AgLiO4Sr2 (space group No. 123); PBEsol (remark: doubtful); hole effective mass m_h* harmonically averaged over directions 1.600 m_0
Hg2P2Yb (space group No. 164); WC (remark: doubtful: the average over energy may be far from the value at the Fermi level itself, and can even change the other way); density of electronic states g(E) within roughly 0.2 eV on either side of the Fermi level 0.499 states/eV per atom
Co3In2 (space group No. 164); PET-OMat-S (machine-learned potential) (remark: without LO-TO splitting); maximum zone-center phonon frequency (no LO-TO splitting) 210 cm^-1
Br5Rb2V (space group No. 107); mBEEF (remark: doubtful: the average over energy may be far from the value at the Fermi level itself, and can even change the other way); density of electronic states g(E) within roughly 0.2 eV on either side of the Fermi level 0.697 states/eV per atom
Ge3S5Sn2 (space group No. 71); HSE06 (remark: doubtful: it includes the strain energy of another functional's geometry); enthalpy of formation -0.17 eV per atom
Li2HgSnSSe3 (space group Cm); PBEsol0; theoretical E_gap 2.41 eV
AuCaCuGeS4 (space group No. 5); r²SCAN (remark: doubtful: it relaxed to a cell whose proportions differ from the given one's by over 8%); volume 22.0 Å3/atom
Fe3MnSn4 (space group No. 146); PBEsol; density of electronic states g(E) within roughly 0.2 eV on either side of the Fermi level 0.970 states/eV per atom; spin polarisation near the Fermi level -56.03 %; highest spin moment of any atom 2.576 Bohr magnetons
GeSe4Sn3 (space group No. 160), uniaxial ε_[0001] = +1%, ε_⊥ = 0; PBEsol; elastic strain energy 0.406 meV atom⁻¹; uniaxial normal stress (compression negative) 0.585 GPa
Ca3HfO7Ti (space group No. 107); GW (G0W0 from r²SCAN); theoretical E_gap 3.70 eV
Co2Lu2Mg3Y2 (space group No. 12), C2/m-ordered, unlike-pair fraction 75%; r²SCAN; volume 23.1 Å3/atom
HfSnPtS6 (space group P3m1); r²SCAN+D3(BJ); enthalpy of formation -0.99 eV per atom
Nb5PdTaTi (space group No. 71), +1.2% strain applied along the [100] axis; r²SCAN; distance from Pd to its farthest first-shell neighbor 2.826 Å; mean transverse strain ε_trans -0.465 %
Zr3VO (space group Cmcm), spins alternating (001) planes; N12; density of electronic states g(E) within roughly 0.2 eV on either side of the Fermi level 1.071 states/eV per atom; highest spin moment of any atom 1.127 Bohr magnetons
Cs2N2F (space group C2/m); MS1; enthalpy of formation -1.13 eV per atom
Ti2Fe3Al (space group P4/mmm), +1% uniaxial strain along [001]; r²SCAN; density of electronic states g(E) within roughly 0.2 eV on either side of the Fermi level 0.839 states/eV per atom; elastic strain energy 1.049 meV atom⁻¹; uniaxial normal stress (compression negative) 3.219 GPa
VWO4 (space group Pmn21); r²SCAN (remark: doubtful); bulk modulus B_0 118 GPa
dimanganese nitride (space group No. 60), spin-polarized, FM; HSE06; theoretical E_gap 0.00 eV
C2H4N4 (space group No. 14); GW (G0W0 from HSE06); theoretical E_gap 7.78 eV
RhRu5 (space group No. 12), +2.4% (001) biaxial strain, out-of-plane dimension fixed; r²SCAN+rVV10; density of electronic states g(E) within roughly 0.4 eV on either side of the Fermi level 0.935 states/eV per atom
cadmium silicon phosphide chalcopyrite, -2.4% strain applied along the [110] axis; vdW-DF-cx; theoretical E_gap 1.39 eV; vs lab value: unstrained CdSiP2 (I-42d): band gap 2.2 eV
ScGa2AlN4 (space group I-4); r²SCAN; c13 153.5 GPa; c33 244.1 GPa; c44 116.6 GPa; ν_H 0.308; polycrystalline longitudinal elastic wave velocity v_l 7.898 km s⁻¹; aggregate shear-wave velocity V_S 4.159 km s⁻¹
ClF6K (space group No. 166), +0.8% (11-20) biaxial strain; r²SCAN; theoretical E_g (direct) 3.391 eV
sodium nickel oxide (space group No. 13), using the NaMnO2 cell parameters; PBEsol; average distance from each atom to its closest neighbor 1.992 Å; ⟨d⟩ from the Ni site to its 4 NNs 1.874 Å
C14H24Ge2 (space group C2/m); HISS; theoretical E_gap 6.09 eV
LiSn2Cl5 (space group P1), +3% biaxial strain in the (001) plane, other dimensions held; HSE12; theoretical E_gap 3.67 eV
C4H12Br6O4Ta2 (space group No. 2), -1.5% (001) biaxial strain; DD-RSH-CAM; theoretical E_gap 5.03 eV
Mo3ReSe4Te4 (space group No. 6); r²SCAN+rVV10; volume 23.0 Å3/atom
Ca3GeO5 (space group P-43m); RS-DDH; theoretical E_gap 5.01 eV
Ti5Mo4Fe (space group P4/mmm); PBEsol; density of electronic states g(E) within roughly 0.2 eV on either side of the Fermi level 1.310 states/eV per atom
PdNi2AuIn2 (space group Cmmm); r²SCAN; density of electronic states g(E) within roughly 0.2 eV on either side of the Fermi level 0.582 states/eV per atom
GePb4S2Se3 (space group No. 160), using the Pb4SnS2Se3 cell parameters; r²SCAN; average distance from each atom to its closest neighbor 2.916 Å; ⟨d⟩ from the Ge site to its 6 NNs 2.897 Å